| formula | space group | system | experiment | theory | remark | volume [Å³/atom] |
|---|---|---|---|---|---|---|
| Ca2Rh6GaSnGe2 | P-6m2 | - | - | r2SCAN+D3(BJ)+SOC | - | 17.5 |
| MgCd3Se2Te2 | Amm2 | - | - | HSE12 | - | 31.4 |
| LuNiSiN | P4/nmm | - | - | LDA | - | 12.5 |
| InGa4PAs4 | R3m | - | - | r2SCAN+D4 | - | 23.1 |
| AgCuIn2Te4 | I-4 | at 2 GPa | - | OFR2 | - | 30.1 |
| RaMgPH | P3m1 | -1% biaxial strain in the (0001) plane | - | PET-MAD-S 1.6+D3(BJ) (machine-learned potential) | - | 23.0 |
| Cs2GeF2Cl4 | I4/mmm | - | - | PBEsol | - | 27.6 |
| LiTiRhSi | F-43m | - | - | PBEsol | - | 12.9 |
| MgCd2S2Se | Imm2 | at 2 GPa | - | PBEsol | - | 24.3 |
| MoRuNi2 | I4/mmm | - | - | TM | - | 12.4 |
| Mg2GeSiN4 | I-4 | - | - | r2SCAN | - | 11.1 |
| Sr3MgCo2O6 | C2 | - | - | r2SCAN | not the ground state | 15.2 |
| Ba4Ca2HfO8 | I4/mmm | - | - | MACE-MPA-0 (machine-learned potential) | - | 19.6 |
| InAlAsSb | P2221 | - | - | LC-ωPBE+SOC | - | 27.3 |
| CoPdNi2In | P3m1 | - | - | mBEEF | - | 14.5 |
| TeCl3 | Cm | at 6 GPa | - | r2SCAN+D3(BJ) | - | 23.7 |
| SO3 | P21/c | - | volume = 13.78 Å³/atom (diffraction) | HSE06+D3(BJ) | - | 13.3 |
| L10 CoPt | P4/mmm | - | volume = 13.34 Å³/atom (diffraction) | AM05 | - | 12.9 |
| KSnH | P21/m | - | - | HSE06 | - | 28.0 |
| TiAuIn2 | P4/mmm | -3.6% uniaxial strain along [001] | - | PET-OMat-S (machine-learned potential) | - | 19.5 |
| BaCrNiAs2 | I-4m2 | at 16 GPa | - | SevenNet-l3i5 (machine-learned potential) | doubtful: it relaxed to a cell whose proportions differ from the given one's by over 8% | 17.2 |
| RhSi2 | Fm-3m | - | - | PBEsol | - | 14.9 |
| Ta2Al3In | Fmmm | - | - | HSE06 | - | 22.1 |
| YNi2Si2 | I4/mmm | -2% biaxial strain in the (110) plane | unstrained YNi2Si2 (I4/mmm): volume = 14.97 Å³/atom (diffraction) | HSE06 | - | 14.4 |
| KZrF5 | Immm | -1% biaxial strain in the (001) plane | unstrained KZrF5 (P-1): volume = 13.64 Å³/atom (293 K, diffraction) | PET-MAD-S 1.6 (machine-learned potential) | - | 19.7 |
| Y5Mg | P-6m2 | - | - | HSE06 | - | 32.7 |
| MgTe | P42/mnm | - | MgTe (P63mc): volume = 33.00 Å³/atom (diffraction) | PBEsol | - | 34.8 |
| CoCu5 | P4/mmm | - | - | r2SCAN | - | 11.4 |
| In4GaP4As | I-4m2 | - | - | LDA | - | 24.3 |
| MgCd2Se3 | P63mc | - | - | PET-MAD-S 1.6 (machine-learned potential) | - | 28.0 |
| Cd2Zn2STe3 | Pmm2 | - | - | PET-OMAD-S (machine-learned potential) | - | 28.5 |
| Hf2Ti3Rh | R-3m | - | - | r2SCAN | - | 18.0 |